HSE06 gives Rh2CoPtAl4 (R-3m) (+2% (0001) biaxial strain) (remark: doubtful) an atomic volume of 13.6 Å^3/atom.
rVV10 predicts that C13H6F4O4Se (P212121) has an atomic volume of 10.8 Å^3/atom.
PET-OMat-S (machine-learned potential) gives Al4N3P (R3m) an atomic volume of 12.6 Å^3/atom.
PET-OMat-S (machine-learned potential) gives W3Si2 (P4/mbm) an atomic volume of 14.6 Å^3/atom.
MACE-MPA-0 (machine-learned potential) gives W4Cr9 (R-3m) (-0.8% biaxial strain in the (0001) plane) an atomic volume of 13.0 Å^3/atom.
HSE06 predicts that TaNb2Mo4 (R3m) has an atomic volume of 16.9 Å^3/atom.
r2SCAN predicts that CuZnGa2 (Cmcm) (-3% (010) biaxial strain) has an atomic volume of 14.8 Å^3/atom.
OFR2 predicts that MgHfNbC (P2/m) has an atomic volume of 16.7 Å^3/atom.
MACE-MPA-0 (machine-learned potential) gives In2AlPAs2 (Pm) an atomic volume of 26.3 Å^3/atom.
PBEsol predicts that Ru6PtNi2 (P-3m1) (at 1.5 GPa) has an atomic volume of 13.0 Å^3/atom.
SevenNet-0 (machine-learned potential) predicts that Ga5N4P (I-4m2) (+1% (001) biaxial strain) has an atomic volume of 13.6 Å^3/atom.
r2SCAN gives La4CoBi2 (Cmmm) an atomic volume of 30.9 Å^3/atom.
PBEsol predicts that ordered Sc0.75Al0.25N (Cmmm) has an atomic volume of 10.5 Å^3/atom.
PBEsol gives Nb2MoAl (Fm-3m) an atomic volume of 16.4 Å^3/atom.
TM predicts that LaGeNbO6 (P-31c) has an atomic volume of 13.3 Å^3/atom.
PBEsol gives SrGaSiH (P3m1) (+1.2% (10-10) biaxial strain) an atomic volume of 18.6 Å^3/atom. In the lab, unstrained SrGaSiH (P3m1) shows a volume of 19.00 Å³/atom (diffraction).